First-principles data

tetragonal NiPdYBaO5 (P4mm) was studied in DFT-PBEsol, where its volume per atom equals 13 A^3/atom. Within PET-OMat-S (machine-learned potential), tetragonal Mn2TiSc (P4/mmm) is found to have a volume per atom of 15 A^3/atom. orthorhombic Sn2PbBaO6 (Pmm2) was studied in SevenNet-l3i5 (machine-learned potential), where its volume per atom equals 15 A^3/atom. rhombohedral AlScAg2O4 (R-3m) was studied in DFT-PBEsol, where its volume per atom equals 12 A^3/atom. Within DFT-PBEsol, Sr2AuAsO6 (C2/m) is found to have a volume per atom of 13 A^3/atom. BaSeP2O8 (C2/m) was studied in MS0, where its volume per atom equals 14 A^3/atom. Within r2SCAN+D3(BJ), Pt3ZrTeSe7 (P3m1) (-3% uniaxial strain along [11-20]) is found to have a volume per atom of 23 A^3/atom. Ge2Ga2Te5 (P-3m1) (+0.5% biaxial strain in the (0001) plane) was studied in r2SCAN+rVV10, where its volume per atom equals 27 A^3/atom. tetragonal CdNiAu4 (P4/mmm) was studied in DFT (LDA), where its volume per atom equals 16 A^3/atom. Within PET-OMAD-S (machine-learned potential), rhombohedral Pb4CdS4Se (R3m) is found to have a volume per atom of 25 A^3/atom. Within DFT-PBEsol, orthorhombic AlVZnO4 (Imma) (NM calculation) (remark: doubtful: it relaxed to a cell whose proportions differ from the given one's by over 8%) is found to have a volume per atom of 10 A^3/atom. Within DFT (LDA), tetragonal InZrSc2 (P4/mmm) is found to have a volume per atom of 21 A^3/atom. monoclinic CoAl7MoTa2 (Cm) was studied in DFT-PBEsol, where its volume per atom equals 15 A^3/atom. triclinic C19H15NO6S4 (P-1) (pressure: 0.5 GPa) was studied in r2SCAN+D3(BJ) (remark: doubtful: the cell isn't fully relaxed), where its volume per atom equals 10 A^3/atom. When C19H15NO6S4 (P-1) at ambient pressure is measured, the volume is 11.40 Å³/atom (300 K, diffraction). tetragonal Sn3La6O2 (I4/mmm) ((001)-plane biaxial strain: +0.8%) was studied in DFT (r2SCAN), where its volume per atom equals 30 A^3/atom. Within DFT (r2SCAN), tetragonal In3Cu12Fe (P4/mmm) (under uniaxial strain of +1.5% in the [100] direction) is found to have a volume per atom of 13 A^3/atom. Sc4IrAu2Zn (R-3m) was studied in DFT (r2SCAN), where its volume per atom equals 19 A^3/atom. SiO2 (Ama2) (at 12 GPa) was studied in MACE-MPA-0 (machine-learned potential), where its volume per atom equals 12 A^3/atom. Measurements on SiO2 (P3221) at ambient pressure find a volume of 13.03 Å³/atom (diffraction). rhombohedral YCaB2S6 (R-3) (pressure: 0.5 GPa) was studied in CHGNet 0.3.0 (machine-learned potential), where its volume per atom equals 22 A^3/atom. WCl6 (P-31m) was studied in rev-vdW-DF2, where its volume per atom equals 25 A^3/atom. In the lab, WCl6 (R-3) shows a volume of 25.50 Å³/atom (diffraction). Within DFT-PBEsol, rhombohedral Zn4MgSe2Te3 (R3m) is found to have a volume per atom of 27 A^3/atom. monoclinic CoZn2 (C2/m) was studied in DFT (r2SCAN), where its volume per atom equals 12 A^3/atom. orthorhombic CuMnSc2Si4 (Amm2) ((001)-plane biaxial strain: -1.2%) was studied in DFT-PBEsol, where its volume per atom equals 14 A^3/atom. Within DFT-PBEsol, IrMoO5 (Amm2) (at 6 GPa) is found to have a volume per atom of 13 A^3/atom.